Computed values

* K2DyTmSe4 (space group P2/m): HSE06 (remark: 4f levels left out) theoretical Eg 2.7 eV
* Ba2Sr6MnTi7O24 (space group Cmm2): HSE06 largest sphere-integrated Mn moment magnitude 2.62 μ_B
* TaON (space group C2/m): GW (G0W0 from r²SCAN) theoretical lowest direct bandgap 3.75 eV, Z(VBM) 0.77, spectral weight of the quasiparticle peak at the CBM 0.79, theoretical band-gap energy (incl. SOC) 3.50 eV, theoretical smallest same-k valence-to-conduction gap with SOC 3.70 eV; vs measured: smallest direct gap 2.59 eV (powder, optical), optical gap 2.15 eV (roughly, at an unstated temperature)
* CaFeC (space group P4/nmm): r²SCAN+rVV10 (remark: metallic, and in good metals electrons carry most of the heat) K/μ 1.59, longitudinal speed of sound 5.62 km/s, transverse elastic wave velocity vt 3.29 km/s, average sound velocity 3.65 km/s, ΘD 431 K, minimum lattice contribution to the thermal conductivity 1.1 W/m-K
* MgTi2In3 (space group P4/mmm): r²SCAN Ti 3d projected DOS at the Fermi level (states/eV per Ti atom) 1.01, In 5s projected DOS at the Fermi level (states/eV per In atom) 0.037, In 5p projected DOS at the Fermi level (states/eV per In atom) 0.21
* distrontium zinc disilicate (Sr2ZnSi2O7) (space group P-42_1m): r²SCAN G-modulus 47.2 GPa, elastic modulus 122 GPa, Poisson's ratio ν 0.29, ρ_calc 4.10 g/cc, modulus of hydrostatic compression 97.6 GPa, universal elastic anisotropy (AU) 0.08
* C18H24N6O6S2 (space group P-1): r²SCAN+rVV10 Vzz(S) -1.49 ×10²¹ V/m², EFG asymmetry parameter η at the S site 0.45, S quadrupolar coupling constant CQ (absolute value) 2.51 MHz, S NQR frequency ν_NQR (highest line) 1.29 MHz
* Mg8RhBi2 (space group C2/m): r²SCAN 450 nm reflectance 58 %, 550 nm reflectance 56 %, 633 nm reflectance 57 %, 650 nm reflectance 57 %
* Fr2KPuBr6 (space group Fm-3m): r²SCAN+U energy above hull (E_hull) 0.0 meV/atom, ρ_calc 4.69 g/cc
* Rb3CeBi2S6 (space group C2/m): r²SCAN+rVV10 E_form -1.3 eV atom⁻¹
* Rh3Ga (space group Pmmn): r²SCAN 450 nm reflectance 61 %, 550 nm reflectance 64 %, 633 nm reflectance 67 %, 650 nm reflectance 68 %
* Y2Ir3Si (space group P6_3/mmc): r²SCAN dNN(Ir–Si) 2.54 Å, dNN(Y–Ir) 2.93 Å